DFT results

PBE+U predicts that orthorhombic Eu₂Pt₅Pd₂In₁₆ [#65] has a largest spin moment on one atom of 6.730 μB. optB86b-vdW predicts that cubic BaSrFeBiO₆ [#216] (remark: not the ground state) has a largest spin moment on one atom of 2.444 μB. HSE06 gives rhombohedral Li₄MnCo₃O₈ [#166] (ε_biax = -3% in the (0001) plane) a largest spin moment on one atom of 1.902 μB. As measured, SrMn2As2 (P-3m1) has an ordered moment of 3.6 μB (for Mn, give or take 0.2, at 5 K, by neutron diffraction, on a single crystal). GGA-PBEsol predicts that SrMn2As2 [P-3m1] has a largest spin moment on one atom of 3.658 μB. r²SCAN predicts that orthorhombic BaLaCr₂O₆ [#31] has a largest spin moment on one atom of 2.440 μB. Experiment gives CaMnO3 (Pnma) at ambient pressure an ordered moment of 2.6 μB (for Mn). LDA+U predicts that cubic perovskite calcium manganese oxide (at 7.5 GPa) has a largest spin moment on one atom of 2.834 μB. WC gives orthorhombic LiFeCl₄ [#65] (remark: not the ground state) a largest spin moment on one atom of 3.699 μB. When CrPS4 (C2/m) is measured, the ordered moment is 2.8 μB (for Cr, 3 K, neutron powder diffraction). rev-vdW-DF2 predicts that monoclinic chromium phosphorus tetrasulfide [#12] has a largest spin moment on one atom of 2.773 μB. LDA predicts that Fe2Si [P63/mmc] has a largest spin moment on one atom of 1.678 μB. GGA-PBE predicts that monoclinic Hf₂TiVO₈ [#10] ([001]–[010] shear strain: +4.5%) has a largest spin moment on one atom of 0.999 μB, an energy relative to the unstrained cell of 8.067 meV/atom and a shear stress of 4.959 GPa. Experimentally, unstrained MnSe2 (cubic, Pa-3) has an ordered moment of 5 μB (for Mn, 4.2 K). HSE06 gives MnSe2 [Fd-3m] (on the lattice of MnS2) a largest spin moment on one atom of 3.434 μB. GGA-PBEsol gives Sr2SnMnO6 [P4/mmm] (remark: not the ground state) a largest spin moment on one atom of 2.768 μB.